tetragonal AgInMo$_2$O$_8$ (space group I$\bar{4}$), at p = 15 GPa
functional: HSE06@PBE
computed smallest direct gap: 2.242 eV

orthorhombic WMoO$_6$ (space group Amm2), at p = 4.5 GPa
functional: DFT-PBE
lattice constant a: 7.413 Å
lattice constant b: 5.481 Å
lattice constant c: 5.510 Å
density: 5.574 g/cm³
mean distance to the nearest neighbour: 1.797 Å
shortest distance from O to its first shell of neighbours: 1.740 Å

tetragonal Bi$_2$O$_2$Te (space group I4/mmm)
functional: r2SCAN+D4
computed band gap: 0.16 eV

W
functional: DFT-r2SCAN
elastic constant C44: 150.5 GPa
Poisson's ratio (Hill average): 0.282
longitudinal speed of sound in a polycrystal: 5.239 km/s
transverse speed of sound in a polycrystal: 2.886 km/s
elastic Debye temperature: 380.3 K
observed: C44 = 160 GPa (bcc), Poisson's ratio = 0.278 (isotropic-solid value), longitudinal speed of sound = 5.22 km/s (polycrystal, 295 K), transverse speed of sound = 2887 m/s, or 2.887 km/s (293 K), Debye temperature = 383 K (calorimetric, low-temperature limit)

DyCo₂As₂ (space group #154)
functional: DFT-PBE
energy of formation: -0.60 eV/atom

tetragonal Mn$_2$CdZnO$_4$ (space group P4/mmm)
functional: SevenNet-l3i5 (machine-learned potential)
remark: not the ground state; without LO-TO splitting
top optical phonon: 466 cm-1

orthorhombic ZrTi$_3$Si$_8$ (space group C222), +0.5% equibiaxial strain in (001)
functional: DFT-PBE
volume: 14.9 Å³/atom

SnGe2SiO8 (space group P3)
functional: DFT-PBE
hole mass (harmonic mean over directions): 2.829 m_e

monoclinic In$_2$GaAlO$_6$ (space group Cm)
functional: HSE06+D4
computed smallest direct gap: 3.055 eV

rhombohedral MgTiO$_3$ (space group R$\bar{3}$), in the MgSiO$_3$ lattice
functional: rigid-ion Morse (force field)
shear modulus (Hill average): 117.1 GPa
Young's modulus (Hill average): 311.6 GPa
elastic constant C11: 495.1 GPa
elastic constant C12: 254.8 GPa
elastic constant C13: 209.2 GPa
elastic constant C33: 443.1 GPa

tetragonal Zn$_4$GeSiO$_8$ (space group I$\bar{4}$), uniaxial strain ∥ [001]: +0.75%
functional: HSE06@PBE
computed smallest direct gap: 4.341 eV

orthorhombic HfZr$_2$TiO$_8$ (space group Cmmm), -2% equibiaxial strain in (001)
functional: DFT-PBE
longest distance from Zr to its first shell of neighbours: 2.097 Å
strain normal to the (001) plane: 1.362 %

tetragonal CsKSn$_2$Cl$_6$ (space group P4/mmm), in the CsRbSn$_2$Cl$_6$ lattice
functional: HSE06@PBE
computed smallest direct gap: 1.060 eV

trigonal HfTe$_2$ (space group P$\bar{3}$m1), uniaxial strain ∥ [1$\bar{1}$00]: -4.5%
functional: PBE+D3(BJ)
volume: 27.8 Å³/atom

tetragonal HfCoGa$_5$ (space group P4/mmm)
functional: MACE-MPA-0 (machine-learned potential)
volume: 16.0 Å³/atom

orthorhombic KTiOSe (space group Pmm2)
functional: DFT-r2SCAN
largest spin moment on one atom: 0.886 μB